First-principles data

Calculations on WNbSi (Pmmn, No. 59) with PET-MAD-S 1.6 (machine-learned potential) (remark: doubtful: it relaxed to a cell whose proportions differ from the given one's by over 8%; without LO-TO splitting) yield an ω_max(Γ) of 404 cm^-1. Calculations on PbCd₃SeTe₃ (Pmm2, No. 25) with DFT (LDA) yield a cell volume per atom of 34.4 Å³/atom. Calculations on YAgTiS₄ (Imma, No. 74) with DFT (r2SCAN) yield a D_calc of 4.003 g/cm³, an avg. NN distance r_NN of 2.496 angstrom, a unit cell dimension a of 7.317 angstrom, a unit cell dimension b of 7.834 angstrom, a lattice parameter c of 10.79 angstrom and a ⟨d_NN⟩ (Ti site, 6-fold coordination) of 2.467 angstrom. Calculations on HfSi₂S₆ (P3̄1m, No. 162) with r2SCAN+D3(BJ) yield a m_e* of 0.54 m_0. Calculations on B3N2P (C222) with DFT (PBEsol) yield a B_0 of 269 GPa. Calculations on Li₂BaMg₂Ga₂ (R3̄m, No. 166) with PET-OMAD-S (machine-learned potential) yield an elastic stiffness c44 of 13.73 GPa, a Poisson's ratio (Voigt–Reuss–Hill average) of 0.265, a polycrystalline longitudinal elastic wave velocity v_l of 3.849 km/s, a v_t (polycrystal) of 2.176 km/s and a θ_D from the mean sound velocity of 251.2 K. Calculations on SnBiO₂Cl (I4mm, No. 107) with TM (remark: doubtful) yield a direction-averaged hole mass m_h (harmonic mean) of 2.659 m_0. Calculations on zinc-blende beryllium sulfide (F4̄3m, No. 216) (ε_biax = -2% in the (111) plane) with DFT (r2SCAN) yield a cell volume per atom of 14.0 Å³/atom. With hybrid DFT (HSE06), we obtain for Cu2GeSe3 (Cc) (remark: doubtful: the result may owe much to the strain of another method's geometry) a calculated lowest direct bandgap of 0.497 eV. Experimentally, it has a band gap of 0.81 eV (300 K, optical absorption edge). Calculations on KHI₂ (I4/mcm, No. 140) with DFT (r2SCAN) yield a formation energy of -0.97 eV/atom. Calculations on AtCl₃ (Cmc2₁, No. 36) (+3.6% shear, axes [100] and [001]) with PET-MAD-S 1.6+D3(BJ) (machine-learned potential) (remark: doubtful: it relaxed to a cell whose proportions differ from the given one's by over 8%) yield a lowest zone-centre optic mode frequency (negative when imaginary) of 36.14 cm^-1. With r2SCAN+rVV10, we obtain for CrNi5 (F-43m) (remark: not the ground state) a cell volume per atom of 11.5 Å³/atom. Calculations on NiCuSn₄ (P4/mmm, No. 123) (+3.6% shear, axes [110] and [001]) with TM yield a calculated band gap E_g of 0.00 eV. With PET-OMat-S (machine-learned potential), we obtain for VTiB2 (Amm2) (at 10 GPa) (remark: without LO-TO splitting) an ω_max(Γ) of 808 cm^-1. With HSE06+D3(BJ), we obtain for Au₂P₂Se₃O (Cm, No. 8) (remark: without LO-TO splitting) an ω_max(Γ) of 986 cm^-1. Calculations on CaYLiS₃ (C2/m, No. 12) with WC yield a calculated lowest direct bandgap of 1.630 eV.